With r²SCAN+rVV10, we obtain for RuNi2Cu [P-6m2, no. 187] an average volume per atom of 12 Å^3/atom.
Experiment gives TaN (P63/mmc) a volume of 9.89 Å³/atom (diffraction). With SG4, we obtain for TaN [P63/mmc, no. 194] an average volume per atom of 11 Å^3/atom.
With HISS, we obtain for CdCaTe2 [P4/mmm] an average volume per atom of 30 Å^3/atom.
Calculations on Zr3PtRh2Zn3 [P-62m, no. 189] with r2SCAN meta-GGA yield an average volume per atom of 17 Å^3/atom.
Calculations on MgScCuTe3 [P21/m] with r2SCAN meta-GGA yield an average volume per atom of 26 Å^3/atom.
With rVV10, we obtain for Ga2PbBr6 [R3, no. 146] (-1.5% biaxial strain in the (0001) plane) an average volume per atom of 32 Å^3/atom.
Calculations on ScSi2TaO8 [I-4, no. 82] with r²SCAN+rVV10 yield an average volume per atom of 9 Å^3/atom.
With SevenNet-0 (machine-learned potential), we obtain for KMgZnBO3Br2 [R3, no. 146] an average volume per atom of 24 Å^3/atom.